1. monoclinic CaTlSbBr<sub>2</sub>Cl<sub>4</sub> [#5], +3% strain applied along the [001] axis: r2SCAN meta-GGA volume 34.6 Å^3/atom
2. L12 TiCo<sub>3</sub> [#221]: EAM (force field) volume 12.6 Å^3/atom [measured: volume = 11.80 Å³/atom (diffraction)]
3. B2 TiCo [#221], (110)-plane biaxial strain: +3%: DFT (PBEsol) volume 13.1 Å^3/atom
4. rhombohedral GeBi<sub>2</sub>Te<sub>4</sub> [#166]: DFT-LDA volume 31.0 Å^3/atom [measured: volume = 29.61 Å³/atom (diffraction)]